Within HSE, CuSb2Xe2F16 (P21/c) is found to have a calculated smallest valence-to-conduction band separation at the same k-point of 4.19 eV and a calculated band gap with SOC of 4.19 eV.

KBiP2S6 (P21) was studied in HSE, where its calculated smallest valence-to-conduction band separation at the same k-point equals 3.16 eV, its calculated band gap with SOC equals 2.32 eV and its calculated SOC-corrected minimum direct gap equals 2.52 eV. In experiments on it, the optical gap is 2.3 eV (give or take 0.1, at room temperature, by diffuse reflectance, on a powder).

Within r2SCAN+rVV10, Ba2ZnP2 (Cmc21) is found to have a calculated smallest valence-to-conduction band separation at the same k-point of 0.74 eV.

CsBePuSe3 (P21/m) was studied in HSE, where its calculated smallest valence-to-conduction band separation at the same k-point equals 2.15 eV.

Tl₂PmSmSe₄ (thallium promethium samarium selenide) (P2/m, No. 10) was studied in HSE (remark: 4f levels left out), where its calculated smallest valence-to-conduction band separation at the same k-point equals 1.75 eV, its calculated band gap with SOC equals 1.60 eV and its calculated SOC-corrected minimum direct gap equals 1.71 eV.

Within r2SCAN+U, SrCuAs₂O₇ (P2₁/c, No. 14) is found to have a calculated smallest valence-to-conduction band separation at the same k-point of 2.66 eV.

Within HSE, RbIBr (I4/mmm, No. 139) is found to have a calculated smallest valence-to-conduction band separation at the same k-point of 2.83 eV, a calculated band gap with SOC of 2.56 eV and a calculated SOC-corrected minimum direct gap of 2.56 eV.

Sr8Sb4OF2 (I4/mmm) was studied in HSE, where its calculated smallest valence-to-conduction band separation at the same k-point equals 1.54 eV, its calculated band gap with SOC equals 1.35 eV and its calculated SOC-corrected minimum direct gap equals 1.35 eV.